DFT results

DD-RSH-CAM gives LaC3O6H3 in R3m a computed smallest valence-to-conduction band gap at the same k-point of 8.734 eV. SOGGA11 gives cubic antiperovskite Ca3GeO in Pm-3m (at 8 GPa) a computed smallest valence-to-conduction band gap at the same k-point of 0.308 eV. Measurements on Ca3GeO (Imma) find an optical gap of 0.8 eV (from a Tauc plot for a direct gap, at room temperature, by diffuse reflectance, on a pressed powder). HSE predicts that Cd5SSe4 in I4/mmm, no. 139 has a computed smallest valence-to-conduction band gap at the same k-point of 1.320 eV. DD-RSH-CAM+SOC gives In3GaSe2S2 in R3m, no. 160 (uniaxial strain ∥ [11-20]: +3%, transverse dimensions constant) a computed smallest valence-to-conduction band gap at the same k-point of 1.503 eV. r²SCAN gives BaBeSnO4 in Cm a computed smallest valence-to-conduction band gap at the same k-point of 3.376 eV. HSE gives Na2CdO2 in I4/mmm, no. 139 a computed smallest valence-to-conduction band gap at the same k-point of 2.704 eV. HSE gives γ-tellurium(IV) oxide in P212121, no. 19 (uniaxial strain ε = -2.4% along [100]) a computed smallest valence-to-conduction band gap at the same k-point of 4.462 eV. In experiments on unstrained TeO2 (alpha-TeO2 (paratellurite), P41212), the smallest direct gap is 3.79 eV (powder, diffuse reflectance spectroscopy). HSE06+D3(BJ) gives Sn3GeS2Se6 in P3m1, no. 156 (uniaxial strain ε = +2.4% along [1-100]) a computed smallest valence-to-conduction band gap at the same k-point of 1.097 eV. r²SCAN gives Au2HgSiS3Te in Cm, no. 8 a computed smallest valence-to-conduction band gap at the same k-point of 0.458 eV. HSE06+D3(BJ) predicts that Ti2S4Br3Cl in P1, no. 1 (in the Hf2S4Br3Cl lattice) has a computed smallest valence-to-conduction band gap at the same k-point of 1.933 eV. HSE gives BaNbNO2 in P4mm, no. 99 (in the SrNbNO2 lattice) a computed smallest valence-to-conduction band gap at the same k-point of 3.486 eV. r²SCANh predicts that Fr2Ga2Sb2O in C2/m, no. 12 has a computed smallest valence-to-conduction band gap at the same k-point of 1.119 eV. HSE gives CsBrF6 in R-3m (+2.25% biaxial strain in the (11-20) plane, other dimensions held) a computed smallest valence-to-conduction band gap at the same k-point of 5.355 eV. r²SCAN gives ZnP2 in I4122 (on the lattice of CdP2) a computed smallest valence-to-conduction band gap at the same k-point of 1.489 eV. Measurements on unstrained ZnP2 (P43212) find a smallest direct gap of 2.46 eV (at an unstated temperature). HSE predicts that Be3Hg2Se3Te2 in Cm, no. 8 has a computed smallest valence-to-conduction band gap at the same k-point of 1.220 eV and a m_h* (harmonic average over directions) of 0.475 m_e. M05-2X gives AgIn5S8 in P-42m, no. 111 a computed smallest valence-to-conduction band gap at the same k-point of 4.118 eV.